First-principles data

When unstrained BAs (F-43m) is measured, the volume is 13.63 Å³/atom (diffraction). vdW-DF predicts that BAs (P63/mmc) (+4.5% uniaxial strain along [11-20]) has an average volume per atom of 21.4 Å³ per atom.
DFT-PBEsol predicts that Al2Ga3P5 (R3m, no. 160) has a hole eff. mass (directional harmonic avg.) of 0.259 m₀.